Computed values

YLuCl₆, two-dimensional crystal, biaxial in-plane strain ε = +3%
functional: HSE06@PBE
calculated band gap: 6.9 eV

TaMoGe₂Si₂ in Amm2
functional: GGA-PBE
formation energy: -0.3 eV per atom

diyttrium triselenide in Pnma, +2% biaxial strain parallel to (001)
functional: rev-vdW-DF2
volume: 25 Å³ per atom

Ge₂SnTiO₆ in P4mm
functional: MACE-MPA-0 (machine-learned potential)
volume: 14 Å³ per atom

rutile-type zirconium(IV) oxide in P4₂/mnm
functional: revTPSS
volume: 13 Å³ per atom
experimental value: ZrO2 (P21/c): volume = 11.70 Å³/atom (diffraction)

SrCdS2O8 in Amm2
functional: PBE0@PBE
calculated smallest direct gap: 6.117 eV

vacancy-ordered double perovskite Cs2SnCl6 in Fm-3m, +2.4% biaxial strain in the (001) plane, other dimensions held
functional: vdW-DF-cx
remark: doubtful
hole mass (harmonic mean over directions): 1.855 m_e

Cs2PbCuBr6 in Fm-3m
functional: DFT-LDA
remark: doubtful: it includes the strain energy of another functional's geometry
formation energy: -1.4 eV per atom

LaB₁₂Pb in P4/mmm
functional: GGA-PBEsol
volume: 10 Å³ per atom

Ni₆GaBi in Pmm2, +4.5% biaxial strain parallel to (010)
functional: GGA-PBE
volume: 13 Å³ per atom

TaNb₅C₆ in Pmm2
functional: GGA-PBEsol
density: 8.760 g/cm³
mean distance to the nearest neighbour: 2.254 Å
lattice constant a: 3.027 Å
lattice constant b: 8.579 Å
lattice constant c: 5.237 Å
mean distance from the C site to its 6 nearest neighbours: 2.257 Å

HfSSe, two-dimensional crystal
functional: HSE06@PBE
calculated band gap: 1.6 eV

α-aluminum trihydride, under an applied pressure of 1.5 GPa
functional: WC
volume: 8 Å³ per atom
experimental value: AlH3 (Pnnm) at ambient pressure: volume = 9.52 Å³/atom (293 K, diffraction)

NbMoO₄ in C2/m, -1.2% biaxial strain parallel to (010)
functional: r²SCAN
longest distance from Nb to its first shell of neighbours: 2.076 Å
strain normal to the (010) plane: 0.196 %

zincblende boron monophosphide in F4̄3m
functional: GGA-PBEsol
volume: 12 Å³ per atom
experimental value: volume = 11.68 Å³/atom (diffraction)

BaSr₂MgSi₂O₈ in P3̄m1
functional: GGA-PBE
remark: without LO-TO splitting
highest zone-center phonon frequency: 968 cm⁻¹

ZrNbN2 in I41/amd, +3% biaxial strain in the (001) plane
functional: DFT-LDA
remark: doubtful
energy relative to the unstrained cell: 41.03 meV/atom

rubidium chloride in Pm3̄m, +2% biaxial strain parallel to (111)
functional: GGA-PBE
volume: 33 Å³ per atom
experimental value: unstrained RbCl (Fm-3m): volume = 35.60 Å³/atom (diffraction)

InGaAl3P5 in Imm2
functional: GFN1-xTB (tight binding)
remark: without LO-TO splitting
highest zone-center phonon frequency: 400 cm⁻¹

Sc3InN4 in Pm-3m
functional: r²SCAN
lowest optical phonon at the zone centre (negative if imaginary): 165.9 cm⁻¹

WReO₆ in P4/mmm, under an applied pressure of 6 GPa
functional: revTPSS
calculated band gap: 0.0 eV

GeSiAs₂O in Cc
functional: GGA-PBEsol
volume: 20 Å³ per atom

Hf₂WNb₂N₅ in Immm
functional: GGA-PBEsol
formation energy: -1.3 eV per atom

CuPt-ordered InGaSb2 in R3m, at 2 GPa
functional: B3LYP
calculated smallest direct gap: 0.551 eV
experimental value: Ga0.5In0.5Sb (alloy, F-43m) at ambient pressure: band gap = 0.43 eV

lead monoselenide in Cmcm, uniaxial ε_[100] = +2.4%, ε_⊥ = 0
functional: GFN1-xTB (tight binding)
remark: doubtful: it relaxed to a cell whose proportions differ from the given one's by over 8%; without LO-TO splitting
highest zone-center phonon frequency: 187 cm⁻¹

L12 NbZn₃
functional: PET-OMat-S (machine-learned potential)
remark: without LO-TO splitting
highest zone-center phonon frequency: 234 cm⁻¹

LiHTa₂O₆ in R3
functional: r²SCAN
calculated band gap: 3.9 eV

BeCdSi2P4 in I-4
functional: GGA-PBE
formation energy: -0.3 eV per atom

TaZrS₄ in P2/m
functional: optB86b-vdW
calculated band gap: 0.0 eV

NbMoRuCo in Pmmm
functional: PET-OMat-S (machine-learned potential)
lowest optical phonon at the zone centre (negative if imaginary): 72.17 cm⁻¹

Li2NbAsO6 in R-3
functional: GGA-PBE
elastic Debye temperature: 767.1 K

Ga₂SeS in P3̄m1
functional: MACE-MPA-0+D3(BJ) (machine-learned potential)
remark: without LO-TO splitting
highest zone-center phonon frequency: 323 cm⁻¹
experimental value: GaSe0.5S0.5 (alloy, layered hexagonal, P63/mmc): highest zone-centre phonon = 340 cm⁻¹ (Raman spectroscopy)